First-principles data

1. ordered GaP₀.₄As₀.₄Sb₀.₂ [R3m]: DFT-PBEsol mean atomic volume 23 Å3/atom
2. ordered CrW₀.₅Mo₀.₅N₂ [Pmm2], +1.5% isotropic strain within the (001) plane: DFT-PBEsol mean atomic volume 9 Å3/atom
3. BiMn₂SbO₆ [R3]: DFT-PBE mean atomic volume 13 Å3/atom
4. Fe2SeTe [P4/nmm]: PBE+D3(BJ) mean atomic volume 19 Å3/atom
5. cinnabar-type mercury selenide, +1.5% isotropic strain within the (101̄0) plane: r²SCAN+D3(BJ) mean atomic volume 27 Å3/atom; vs experimental value: unstrained HgSe (F-43m): volume = 27.98 Å³/atom (diffraction)
6. cubic CsPbF3 [Pm-3m], -1.5% biaxial strain in the (001) plane: DFT-PBE mean atomic volume 23 Å3/atom; vs experimental value: unstrained CsPbF3 (Pm-3m): volume = 21.77 Å³/atom (diffraction)
7. ordered Ge₀.₅Si₂.₅N₄ [Pm], ε_[100] = -1.6%, uniaxial: DFT-PBE mean atomic volume 11 Å3/atom
8. B2TaNbO8 [I-4m2]: MACE-MPA-0 (machine-learned potential) mean atomic volume 9 Å3/atom
9. YGa2N3 [Cmcm]: DFT-PBEsol mean atomic volume 12 Å3/atom
10. LuTaO₄ (lutetium tantalate) [P4̄m2], at p = 1.5 GPa: PET-OMAD-S (machine-learned potential) mean atomic volume 11 Å3/atom; vs experimental value: LuTaO4 (P2/c) at ambient pressure: volume = 11.92 Å³/atom (diffraction)
11. rock-salt LaAs [Fm-3m], -1% biaxial strain in the (110) plane: PBE+D4 mean atomic volume 29 Å3/atom; vs experimental value: unstrained LaAs (Fm-3m): volume = 28.72 Å³/atom (diffraction)
12. SnSi₅Ge₆ [C2], ε_[010] = +3%, uniaxial: DFT-PBEsol mean atomic volume 23 Å3/atom
13. AuIn3 [P63/mmc]: PBE+D3(BJ) mean atomic volume 24 Å3/atom
14. KFe2BiAs [I4mm], +1.5% biaxial strain in the (100) plane: DFT-PBEsol mean atomic volume 21 Å3/atom
15. ordered Hf₀.₇₅Ti₀.₂₅O₂ [I4̄2m]: LAK mean atomic volume 11 Å3/atom
16. B₅N₂Sb₃ [Imm2]: PET-MAD-S 1.6 (machine-learned potential) mean atomic volume 13 Å3/atom
17. alpha-Si3N4 [P31c], +1% biaxial strain in the (0001) plane: DFT-PBE mean atomic volume 11 Å3/atom; vs experimental value: unstrained Si3N4 (P31c): volume = 10.49 Å³/atom (diffraction)
18. GaAlNAs [P3m1]: DFT-PBEsol mean atomic volume 16 Å3/atom
19. HfNbC₂ [Imma]: DFT-PBE mean atomic volume 12 Å3/atom
20. D019 MoIr₃: DFT-r2SCAN mean atomic volume 14 Å3/atom; vs experimental value: volume = 14.29 Å³/atom (diffraction)
21. wurtzite CdTe [P63mc]: DFT-r2SCAN mean atomic volume 35 Å3/atom; vs experimental value: CdTe (F-43m): volume = 34.01 Å³/atom (diffraction)
22. MnS₂ (manganese disulfide) [R3̄m]: r²SCAN+rVV10 mean atomic volume 19 Å3/atom; vs experimental value: MnS2 (Pa-3): volume = 18.76 Å³/atom (diffraction)
23. RbCeOSe [Pmm2], +1.2% isotropic strain within the (001) plane: DFT-PBEsol mean atomic volume 31 Å3/atom
24. ordered Zn₀.₅Cd₀.₅O [P4/mmm]: rSCAN mean atomic volume 12 Å3/atom
25. TiZr₂N₃ [P3̄m1]: PET-MAD-S 1.6 (machine-learned potential) mean atomic volume 11 Å3/atom
26. ordered In₀.₄Ga₀.₆N [R3m]: DFT (LDA) mean atomic volume 13 Å3/atom
27. Au₅Ga [R32]: DFT-PBEsol mean atomic volume 17 Å3/atom
28. HfTa3O8 [Pmmm], -4.5% uniaxial strain along [010]: PET-MAD-S 1.6 (machine-learned potential) mean atomic volume 12 Å3/atom
29. delta-niobium nitride: DFT-r2SCAN mean atomic volume 11 Å3/atom; vs experimental value: volume = 10.50 Å³/atom (diffraction)
30. rock-salt barium selenide, +2.4% isotropic strain within the (001) plane: DFT-PBE mean atomic volume 39 Å3/atom; vs experimental value: unstrained BaSe (Fm-3m): volume = 35.94 Å³/atom (diffraction)
31. 2H-silicon carbide, +1.2% isotropic strain within the (101̄0) plane: PET-MAD-S 1.6 (machine-learned potential) mean atomic volume 11 Å3/atom; vs experimental value: unstrained SiC (P63mc): volume = 10.34 Å³/atom (diffraction)
32. RuMoNi₆ [P6̄m2], at p = 2.5 GPa: DFT-PBEsol mean atomic volume 11 Å3/atom